DFT results

## ZrO2 in C2/m
MACE-MPA-0 (machine-learned potential) results
E_f: -3.48 eV/atom
experiment: ZrO2 (P21/c): formation enthalpy = -1097 kJ/mol (298 K, NIST-JANAF thermochemical tables)

## NbSSe in P3m1, +1.6% biaxial strain in the (0001) plane
GFN1-xTB (tight binding) results
density of states within about 0.4 eV of the Fermi energy: 1.046 states/eV per atom
E_strain: 3.525 meV per atom
average in-plane normal stress (+ tensile, − compressive): 1.866 GPa